Crystal	Space group	Functional	Remark	Result	lab value
Co2Al	Cmmm	DFT (r2SCAN)	-	reflectance (λ = 450 nm) 49 %; reflectance (λ = 550 nm) 50 %; reflectance (λ = 633 nm) 59 %; reflectance (λ = 650 nm) 61 %	-
rhombohedral Tl₂KSbCl₆	R3, No. 146	r2SCAN+rVV10 shifted to the HSE06 gap	-	energy at which direct absorption first reaches 1 per micrometre 3.96 eV; calculated blueshift of the absorption onset from the bandgap 0.05 eV; energy at which direct absorption first reaches 10 per micrometre 4.35 eV; α_direct at λ = 589 nm 0.00 per μm; η_max of an ideal 0.5 μm thick solar cell (direct transitions only) 0.0 %	-
orthorhombic PtAc₂O₄	Cmce, No. 64	r2SCAN shifted to the HSE06 gap	-	calculated blueshift of the absorption onset from the bandgap 0.55 eV; energy at which direct absorption first reaches 10 per micrometre 2.21 eV; α_direct at λ = 589 nm 0.30 per μm; η_max of an ideal 0.5 μm thick solar cell (direct transitions only) 15.0 %	-
Li3Ce2PuS6	C2/m	hybrid DFT (HSE06)	-	calculated electronic band gap 2.32 eV	-
tetragonal Al₂Rh₃Mn	P4/mmm, No. 123	DFT (r2SCAN)	-	interband ε2 at 0.5 eV 45; interband ε2 at 0.75 eV 37; interband ε2 at 1 eV 34; interband ε2 at 1.25 eV 28; interband ε2 at 1.5 eV 24; interband ε2 at 2 eV 20	-
orthorhombic In₂IrMg	Cmcm, No. 63	DFT (r2SCAN)	-	iridium 5d occupation number per atom 8.4; barycentre of the filled part of the Ir 5d band referenced to the Fermi energy -2.39 eV; indium 5s occupation number per atom 1.2; barycentre of the filled part of the In 5s band referenced to the Fermi energy -5.94 eV; indium 5p occupation number per atom 2.3; barycentre of the filled part of the In 5p band referenced to the Fermi energy -3.49 eV	-
Mg3Al2Se6	R3	r2SCAN+rVV10	-	bulk modulus divided by modulus of rigidity 2.19; longitudinal speed of sound 4.16 km/s; S-wave velocity VS 2.22 km/s; vm 2.48 km/s; Debye temperature θD 249 K; minimum lattice thermal conductivity κ_min 0.54 W/(m K)	-
SrCaMnS3	Pnma	hybrid DFT (HSE06)	-	calculated electronic band gap 3.08 eV	-
orthorhombic SnIn₂AgBa	Imm2, No. 44	DFT (r2SCAN)	-	real part of the relative permittivity at 633 nm 5.2; dielectric loss factor ε″ at 633 nm wavelength 25	-
orthorhombic K₂EuWO₈P	Ibca, No. 73	DFT (r2SCAN)	-	magnitude of the spin contribution to the europium magnetic moment in the presence of SOC 5.93 Bohr magnetons; total spin moment (SOC included) 5.98 μB per formula unit	-
Ca3AsCl3	Pm-3m	r2SCAN+rVV10	-	mean net atomic charge of Ca from Bader analysis 1.52 e; mean net atomic charge of As from Bader analysis -2.00 e; mean net atomic charge of Cl from Bader analysis -0.85 e	-
(VO)2F4·3H2O	C2/c	r2SCAN+U+rVV10	-	magnetic moment 0.00 μ_B/atom	-
Zr3V2Ge3	P63/mcm	DFT (r2SCAN)	-	magnetic moment 0.00 μ_B/atom	-
orthorhombic InMnLa₂S₅	Cmc2₁, No. 36	DFT (r2SCAN)	-	mean Bader basin volume V_Bader of La 21.0 Å³; mean Bader basin volume V_Bader of Mn 12.9 Å³; mean Bader basin volume V_Bader of In 18.7 Å³; mean Bader basin volume V_Bader of S 26.5 Å³	-
monoclinic FeFrF₃	C2/m, No. 12	r2SCAN+U	-	energy above hull (E_hull) 0.0 meV per atom; ρ 6.26 g/cm³; ΔHf (incl. SOC) -2.709 eV/atom	-
triclinic C₁₄H₃₂CaN₁₀O₁₆	P1̄, No. 2	r2SCAN+rVV10	-	hydrogen 1s occupation number per atom 0.5; occupied H 1s band centre relative to the VBM -6.89 eV	-
orthorhombic tellurium dioxide	Fdd2, No. 43	hybrid DFT (HSE06)	-	calculated min. direct gap 5.18 eV; bandgap calculated with spin–orbit coupling (SOC) 4.35 eV; calculated min. direct gap (incl. SOC) 4.95 eV	TeO2 (P41212): band gap = 3.58 eV (powder, 295 K, diffuse reflectance); TeO2 (alpha-TeO2 (paratellurite), P41212): smallest direct gap = 3.79 eV (powder, diffuse reflectance spectroscopy)
orthorhombic HfSc₂S₅	Cmcm, No. 63	DFT (r2SCAN)	-	scandium electric field gradient (Vzz) -0.40 ×10²¹ V/m²; electric field gradient asymmetry η at the scandium nucleus 0.52; magnitude of e²qQ/h at the Sc site 2.13 MHz; highest-frequency Sc NQR line 0.443 MHz; hafnium electric field gradient (Vzz) 12.9 ×10²¹ V/m²; electric field gradient asymmetry η at the hafnium nucleus 0.67	-
tetragonal ordered ScAs₀.₈P₀.₂	I4/m, No. 87	hybrid DFT (HSE06)	-	calculated electronic band gap 0.00 eV	-
triclinic VCaO₃	P1̄, No. 2	r2SCAN+U	-	energy separation between the spin-up and spin-down valence band maxima 1.75 eV; E_CBM(opposite spin) − E_CBM 0.75 eV	-
BaCoZnP	P4/nmm	r2SCAN+rVV10	elastically unstable	C11 104 GPa; C12 21.4 GPa; C13 33.7 GPa; C33 83.0 GPa; C44 -2.8 GPa; C66 39.1 GPa	-
tetragonal Cu₄Ta₅Si₄	I4/m, No. 87	DFT (r2SCAN)	-	G 115 GPa; modulus of elasticity in tension 292 GPa; Poisson's ratio (μ) 0.27; ρ 11.5 g/cm³; bulk modulus 209 GPa; A^U 0.22	-
tetragonal Hf₈Si	I4/mmm, No. 139	DFT (r2SCAN)	-	formation energy -0.09 eV/atom	-
triclinic CuSbO₃F	P1̄, No. 2	DFT (r2SCAN)	-	valence-band hole effective mass at an angle of 6° to c 8.7 m0; effective mass of holes at 7° to the ac-plane normal 22 m0; m* of holes at 5° from the a-axis 50 m0	-
tetragonal In₂CuAgSe₄	I4̄, No. 82	r2SCAN+rVV10	-	silver 4d occupation number per atom 9.8; occupied Ag 4d band centre relative to the VBM -3.57 eV; copper 3d occupation number per atom 9.8; occupied Cu 3d band centre relative to the VBM -1.62 eV; indium 5s occupation number per atom 1.0; occupied In 5s band centre relative to the VBM -6.55 eV	-
monoclinic PuCuBaSe₄	P2₁/m, No. 11	r2SCAN+rVV10	-	μ_Cu -0.09 Bohr magnetons; μ_Pu 4.53 Bohr magnetons	-
orthorhombic InAuPd₃	Cmcm, No. 63	DFT (r2SCAN)	-	reflectance (λ = 450 nm) 52 %; reflectance (λ = 550 nm) 57 %; reflectance (λ = 633 nm) 60 %; reflectance (λ = 650 nm) 60 %	-
tetragonal In₈RhSc₂	P4/mmm, No. 123	DFT (r2SCAN)	-	K0 75 GPa	-
cubic CdHgCs₂Cl₆	Fm3̄m, No. 225	hybrid DFT (HSE06)	-	calculated electronic band gap 1.74 eV	-
triclinic C₁₂H₈O₄	P1̄, No. 2	r2SCAN+rVV10 shifted to the HSE06 gap	-	long-wavelength refractive index 1.80; ion-clamped dielectric constant 3.25; refractive index at 589 nm 1.89; static electronic birefringence 0.513; Δn at 589 nm 0.628; Abbe value 11	-
monoclinic Au₅Ag₃Sr₄	Pm, No. 6	DFT (r2SCAN)	-	formation energy -0.63 eV/atom	-
K3La2YSe6	C2/m	r2SCAN + SOC	-	energy separation between the VBM and the split-off band 0.38 eV; valence-band spin-splitting energy 0.00 meV; α (VB spin splitting) 0.00 eV Å; spin splitting ΔCB 0.00 meV; spin-splitting parameter α of the conduction band 0.00 eV Å	-